DFT results

1. (010) orthorhombic TaWMo surface [Amm2], 9.0 Å thick film: WC work function 4.3 eV
2. trigonal ZrSeTe [P3m1], 2D sheet, N = 2 layers: r2SCAN meta-GGA D(E) averaged from about 0.2 eV below to about 0.2 eV above EF 0.186 states/eV per atom
3. monoclinic KYSO [P2/m]: DFT (PBE) (remark: doubtful: it includes the strain energy of another functional's geometry) KYS2–KYO2 mixing energy (R-3m endmembers as reference) 135.7 meV per atom
4. monoclinic MgZn2O3 [C2/m], neutral missing oxygen atom (v_O) (site 2 of 4), 24-atom supercell: DFT (PBEsol) average outward displacement of the defect's nearest neighbors -0.054 Å, maximum displacement of a host atom from its unrelaxed position 0.278 Å
5. Fe2PdPtNi4 [Pmm2]: DFT (PBEsol) D(E) averaged from about 0.4 eV below to about 0.4 eV above EF 0.938 states/eV per atom, spin polarisation in the vicinity of the Fermi level -56.46 %, maximum spin magnetic moment on a single atom 3.016 μ_B
6. monoclinic WTeS [C2/m]: PBE+D3(BJ) (remark: doubtful: the result may have an error that comes from the set-up or the analysis) hole eff. mass (directional harmonic avg.) 1.056 m_e
7. (11-20) trigonal ScCu2InO4 surface [P-3m1], 4.8 Å thick film: DFT-LDA ⟨dNN⟩ 1.855 Å, slab thickness between the outermost nuclei 3.218 Å, minimum atomic pair distance r_min 1.784 Å
8. (010) monoclinic FeNiB2 surface [P2_1/m], 7.5 Å thick film: DFT (PBE) (remark: doubtful: it includes the strain energy of another functional's geometry) surface energy γ 2.9 J/m^2
9. BaSrCd4P4 [C2/m]: PET-MAD-S 1.6 (machine-learned potential) ΔHf -0.8 eV atom⁻¹
10. MgSi [P-1], (010) surface, 5.8 Å film: BLYP (remark: doubtful: it includes the strain energy of another functional's geometry) surface energy γ 0.4 J/m^2
11. orthorhombic ScAlN2 [Pmmn]: HSEsol calculated Eg 1.9 eV
12. (001) tetragonal Fe4Co surface [I4/mmm], 7.1 Å thick film: r2SCAN+rVV10 magnetization M 2.7 μ_B/atom
13. monoclinic La2Y3LuO9 [Cm], neutral antisite lutetium on the yttrium sublattice (Lu_Y) (site 3 of 3), relative to the pure elements, supercell of 30 atoms: DFT (PBE) defect formation enthalpy ΔHf 0.2 eV
14. monoclinic In3AlGaAs5 [Cm]: DFT (PBEsol) polycrystalline longitudinal elastic wave velocity vl 4.432 km s⁻¹, speed of sound (shear waves, polycrystal) 2.452 km s⁻¹, ΘD (elastic) 275.0 K
15. (11-20) hexagonal PbSnSb2 surface [P-6m2], 7.7 Å thick film: DFT-LDA work function 4.6 eV
16. α-SnO [P4/nmm]: DFT-LDA (remark: doubtful: so small a gap may close between the k-points) calculated Eg 0.0 eV; vs experimental value: band gap 0.7 eV